Cu₂WTe₄ (Pban, orthorhombic) / DFT-HSE06 / calculated band gap 1.03 eV
K2Cd3Te4 (Pm) / r2SCAN+rVV10 / calculated band gap 1.99 eV [experiment: K2Cd3Te4 (phase not stated): band gap = 2.26 eV]
rutile HfO2 (P42/mnm) / DFT-HSE06 / calculated band gap 5.63 eV [experiment: HfO2 (phase not stated): band gap = 5.8 eV (approximate)]
Nb₃Mn₂Si₃ (Cmcm, orthorhombic) / DFT-r2SCAN / calculated band gap 0.00 eV
SrCaAgIO6 (P21) / DFT-HSE06 / calculated band gap 2.85 eV
Fe₄AlSi₃ (Im3̄m, cubic) / DFT-r2SCAN / calculated band gap 0.00 eV
CaLaSbO (P4/nmm, tetragonal) / r2SCAN+rVV10 / calculated band gap 0.00 eV
ZnMo2O7 (P21/c) / DFT-HSE06 / calculated band gap 4.96 eV
AgS₂O₇ (C2/c, monoclinic) / DFT-HSE06 / calculated band gap 2.20 eV
TaNi2Te2 (Pnma) / DFT-HSE06 / calculated band gap 0.00 eV
Sr₂MgSb₂ (P4₂/mcm, tetragonal) / DFT-HSE06 / calculated band gap 0.83 eV
Gd₂₀O₂₃(O₂)₇ (C2/m, monoclinic) / r2SCAN+rVV10 / calculated band gap 3.41 eV
Ni₅Sb₄O₁₅ (P3c1, trigonal) / DFT-HSE06 / calculated band gap 2.15 eV
Ac₂O₃ (P3̄m1, trigonal) / DFT-HSE06 / calculated band gap 4.94 eV
N-Nb₂O₅ / DD-RSH-CAM with spin-orbit coupling / calculated band gap 3.83 eV [experiment: Nb2O5 (U3O8 type): band gap = 3.3 eV]
CsPa3O2N4 (P21/c) / r2SCAN+rVV10 / calculated band gap 1.74 eV
RbK₂Tl₂In₂I₇ (I4/mmm, tetragonal) / DFT-HSE06 / calculated band gap 2.47 eV
TlMg₃Zn₈Te₁₂ (P1, triclinic) / HSEsol / calculated band gap 0.92 eV
W2Se3S (Pnma) / DFT-HSE06 / calculated band gap 1.69 eV
MgTe (Pnma, orthorhombic) / rev-vdW-DF2 / calculated band gap 2.04 eV [experiment: MgTe (F-43m): band gap = 3.6 eV]
FeNbO₄ (I4₁md, tetragonal) / DFT-HSE06 / calculated band gap 3.38 eV [experiment: FeNbO4 (alloy, Pbcn): band gap = 2.08 eV (photoelectrochemical spectral response)]
YZnAsS (P3m1, trigonal) / HSE06+D3 / calculated band gap 1.58 eV
K₃LiMgAlSbAs₂ (Ibam, orthorhombic) / DFT-HSE06 / calculated band gap 1.76 eV
Ba₃O₂(O₂) (P6₃/mmc, hexagonal) / DFT-HSE06 / calculated band gap 3.32 eV